Within HSE06, monoclinic Cs2GeSe4 (space group C2/m) is found to have a calculated widest gap in the density of states around EF of 2.678 eV and a calculated E_LUMO − E_HOMO of 2.678 eV.

Within HSE06, orthorhombic copper germanium sulfide (space group Cmc21) is found to have a calculated direct band gap of 1.649 eV. When Cu2GeS3 (Cc) is measured, the band gap is 1.59 eV (exciton photoluminescence).